{"compound": "C", "system": "P substituting for C in a sheet, 1.39% P", "method": "PBEsol", "remark": "doubtful", "vacuum work function [eV]": 4.3}
{"compound": "dhcp Co", "system": "(0001) facet, 6.0 Å film", "lab value": "Co (hcp, P63/mmc): work function = 5.1 eV ((0001) face, 300 K, photoemission)", "method": "AM05", "vacuum work function [eV]": 4.8}
{"compound": "dhcp Al", "space_group": "P63/mmc", "system": "(0001) surface, 11.8 Å film", "lab value": "Al (Fm-3m): work function = 4.28 eV (clean metal electrode)", "method": "PBE", "vacuum work function [eV]": 4.1}
{"compound": "SnPtS2Te2", "system": "nanosheet", "method": "rev-vdW-DF2", "vacuum work function [eV]": 4.6}
{"compound": "W3GeSi5", "space_group": "Imm2, No. 44", "system": "(0 1 0) facet, 9.8 Å film", "method": "PBE", "vacuum work function [eV]": 4.9}
{"compound": "Pd2GeSi", "space_group": "P21/m", "system": "(001) surface, 18.9 Å film", "method": "LDA", "vacuum work function [eV]": 4.7}
{"compound": "Sr2AuC", "system": "(001) film, about 10 Å thick", "method": "PBEsol", "vacuum work function [eV]": 2.9}
{"compound": "Mg3Zn2O5", "space_group": "C2/m", "system": "(100) surface, 4.3 Å film", "method": "PBE+U", "vacuum work function [eV]": 5.1}